Simulation summary

| Crystal | Symmetry | Case | Method | Remark | Result | expt. |
|---|---|---|---|---|---|---|
| hexagonal WReS₄ | P-6m2 | - | DFT-PBE | doubtful: it includes the strain energy of another functional's geometry | formation energy per atom -0.56 eV per atom | - |
| trigonal Ge₇Si₅ | P3m1 | +3% biaxial strain in the (10-10) plane, other dimensions held | PET-OMAD-S (machine-learned potential) | - | total energy per atom referenced to zero strain 20.56 meV atom⁻¹; mean biaxial stress (tension positive) 4.765 GPa | - |
| LiNbO3-type FeInO₃ | - | +2% biaxial strain in the (11-20) plane, other dimensions held | DFT-r2SCAN | not the ground state | maximum site-projected spin moment 4.130 Bohr magnetons; total energy per atom referenced to zero strain 9.446 meV atom⁻¹; mean biaxial stress (tension positive) 6.705 GPa | - |
| orthorhombic AgSeVO₅ | Pbcm | +0.75% biaxial strain in the (100) plane | DFT-PBEsol | - | lattice parameter a 3.905 Å; lattice parameter b 20.52 Å; c 5.295 Å; mass per unit volume 4.976 g/cm^3; nearest-neighbor distance averaged over all atoms 1.780 Å; minimum first-shell coordination distance d_min of V 1.623 Å | - |
| Ga2Al5P2As5 | R3m | -4.5% uniaxial strain along [1-100] | DFT-PBE | - | effective mass of electrons 0.41 m₀ | - |
| trigonal Cd₂SSe | P3m1 | +1% uniaxial strain along [0001] | MACE-MPA-0+D3(BJ) (machine-learned potential) | - | volume 27.2 Å3/atom | - |
| tetragonal Ga₃As₂Bi | I-4m2 | - | PBEsol+D3 | - | volume 25.2 Å3/atom | - |
| monoclinic Fe₄LaSrO₇ | C2 | - | PBE+U | - | volume 14.7 Å3/atom | - |
| Ge2Sb4Se3Te5 | R3m | - | optB88-vdW | - | volume 29.8 Å3/atom | - |
| rhombohedral NiPd | R-3m | on the lattice of CoNi | DFT-PBEsol | - | density of electronic states g(E) within roughly 0.2 eV on either side of the Fermi level 1.365 states/eV per atom; mean Fermi speed 3.543 10⁵ m/s; spin polarisation in the vicinity of the Fermi level -63.26 %; maximum site-projected spin moment 0.690 Bohr magnetons | - |
| monoclinic Pd₃FeB₄ | Pm | - | DFT-PBEsol | - | density of electronic states g(E) within roughly 0.2 eV on either side of the Fermi level 0.387 states/eV per atom; spin polarisation in the vicinity of the Fermi level -12.62 %; maximum site-projected spin moment 1.040 Bohr magnetons | - |
| rhombohedral Ga₂In₂Sb₃P | R3m | - | DFT-PBE | - | lattice parameter a 4.449 Å; c 43.09 Å; mass per unit volume 5.162 g/cm^3; nearest-neighbor distance averaged over all atoms 2.629 Å; minimum first-shell coordination distance d_min of In 2.666 Å; distance from indium to the furthest atom in its first coordination sphere 2.885 Å | - |
| ferroelectric LiNbO3 | R3c | -0.5% uniaxial strain along [11-20] | PET-OMAD-S (machine-learned potential) | without LO-TO splitting | top zone-centre optical mode 865 1/cm | unstrained LiNbO3 (R-3): highest zone-centre phonon = 738 cm⁻¹ (powder, Raman scattering) |
| orthorhombic Ti₂ZrHfN₄ | Pmm2 | - | MACE-MPA-0 (machine-learned potential) | - | formation energy per atom -1.69 eV per atom | - |
| monoclinic HfO2 | P21/c | -4.5% biaxial strain in the (010) plane, other dimensions held | WC | - | hole effective mass m_h* harmonically averaged over directions 1.082 m₀ | - |
| cubic ferrosoferric oxide (Fe₃O₄) | Fd-3m | -1.6% biaxial strain in the (110) plane | DFT-PBEsol | not the ground state | mass per unit volume 5.920 g/cm^3; nearest-neighbor distance averaged over all atoms 1.905 Å; minimum first-shell coordination distance d_min of O 1.895 Å; distance from oxygen to the furthest atom in its first coordination sphere 1.926 Å; out-of-plane strain normal to (110) 2.373 % | unstrained Fe3O4 (Fd-3m): density = 5.2 g/cm³ (293 K) |